Calculated properties

Q: What does r2SCAN meta-GGA give for CoCu4 (R-3m, no. 166)?
A: The volume is 11.4 Å3/atom.

Q: What does r2SCAN meta-GGA give for rock-salt GeC (Fm-3m)?
A: The volume is 10.3 Å3/atom.

Task: estimate the PET-OMAD-S (machine-learned potential) result for Cu2PbGeSe4 (I-4).
Answer: volume 24.7 Å3/atom

Task: estimate the DFT (PBEsol) result for Ba2RuNbO6 (P4/mmm) (+2% uniaxial strain along [110]).
Answer: volume 13.2 Å3/atom

Task: estimate the PET-MAD-S 1.6 (machine-learned potential) result for GeSiO4 (C2/m, no. 12).
Answer: volume 9.4 Å3/atom

Task: estimate the r2SCAN+rVV10 result for PbHfO3 (I4/m, no. 87).
Answer: volume 16.5 Å3/atom
When PbHfO3 (Pbam) is measured, the volume is 14.12 Å³/atom (diffraction).

Task: estimate the SevenNet-l3i5 (machine-learned potential) result for Hf3SnO8 (I-42m, no. 121).
Answer: volume 11.5 Å3/atom

Task: estimate the DFT-LDA result for NbWTi2O8 (Immm, no. 71) (under uniaxial strain of +3% in the [100] direction).
Answer: volume 10.9 Å3/atom